In the lab, Cr2GeC (P63/mmc) shows a bulk modulus of 182 GPa (MAX phase).
Task: estimate the revPBE result for chromium germanium carbide MAX phase in No. 194.
Answer: K_0 170 GPa

Measurements on NaVSi2O6 (C2/c) find a bulk modulus of 114.7 GPa (single crystal, single-crystal XRD in diamond-anvil cell to 11 GPa).
Task: estimate the optB88-vdW, Reuss's bound, as under hydrostatic pressure result for NaVSi2O6 in C2/c.
Answer: K_0 111 GPa

Measurements on AgI (P63mc) find a bulk modulus of 24 GPa (295 K).
Task: estimate the AM05 result for beta-silver iodide in No. 186.
Answer: K_0 30 GPa

As measured, CsBr (Pm-3m) has a bulk modulus of 15.8 GPa (295 K, average of room-temperature measurements in Landolt-Börnstein).
Q: What does r2SCAN give for CsCl-type cesium bromide?
A: The K_0 is 16 GPa.

In the lab, SrCl2 (Fm-3m) shows a bulk modulus of 36 GPa (fluorite, 298 K, isothermal, from single-crystal constants, Brillouin scattering elastic constants).
Task: estimate the PET-OMat, Reuss's bound at 300 K, on a structure that the potential relaxed and DFT didn't result for fluorite-type strontium chloride.
Answer: K_0 30 GPa

Measurements on Pd (Fm-3m) find a bulk modulus of 195 GPa (fcc, 0 K).
Task: estimate the LAK result for Pd in Fm-3m.
Answer: K_0 128 GPa

Q: What does MS2 give for trippkeite copper(II) metaarsenite?
A: The K_0 is 28 GPa.

Task: estimate the r²SCAN0 result for orthorhombic sodium manganese trifluoride in No. 62.
Answer: K_0 71 GPa